First-principles data

We ran r2SCAN+rVV10 on MgRh<sub>2</sub>Bi<sub>4</sub> in R-3m and found that its bulk modulus is 80 GPa.
When NbCu in Cmcm is calculated with r²SCAN, the bulk modulus is 173 GPa.
We ran r2SCAN+U on LaNiO<sub>3</sub> in P4/mbm and found that its bulk modulus is 180 GPa. As measured, LaNiO3 (R-3c) has a bulk modulus of 188 GPa (powder, room-temperature measurement).
When Pb<sub>3</sub>Si<sub>2</sub>O<sub>7</sub> in R-3c is calculated with r²SCAN, the bulk modulus is 30 GPa.
When calcium scandium oxide (CaSc<sub>2</sub>O<sub>4</sub>) in Pnma is calculated with r²SCAN, the bulk modulus is 158 GPa.
When La<sub>5</sub>YGa<sub>6</sub> in Cmmm is calculated with r²SCAN, the bulk modulus is 58 GPa.
We ran r²SCAN on K<sub>2</sub>Zn<sub>2</sub>Si<sub>8</sub>O<sub>19</sub> in C2 and found that its bulk modulus is 50 GPa.
We ran r²SCAN on DyMoC<sub>2</sub> in Pnma and found that its bulk modulus is 210 GPa.
We ran r²SCAN on LaSi<sub>2</sub>P<sub>6</sub> in Cmc2<sub>1</sub> and found that its bulk modulus is 66 GPa.
When Cr<sub>2</sub>Te<sub>2</sub>Se in R-3m is calculated with r2SCAN+rVV10, the bulk modulus is 37 GPa.
We ran r2SCAN+rVV10 on Na(H<sub>3</sub>PO<sub>4</sub>)(HSO<sub>4</sub>) in P2<sub>1</sub> and found that its bulk modulus is 30 GPa.
We ran r²SCAN on Sr<sub>2</sub>Rh<sub>4</sub>Sn<sub>3</sub>Sb in P-4m2 and found that its bulk modulus is 100 GPa.
When YAgGa<sub>5</sub> in P4/mmm is calculated with r²SCAN, the bulk modulus is 72 GPa.
We ran r²SCAN on Hf<sub>3</sub>NiCu<sub>2</sub>Al<sub>3</sub> in P-62m and found that its bulk modulus is 148 GPa.
When LaRhPF in P4/nmm is calculated with r²SCAN, the bulk modulus is 132 GPa.
When LaIrAuGe2 in P4/nmm is calculated with r²SCAN, the bulk modulus is 130 GPa.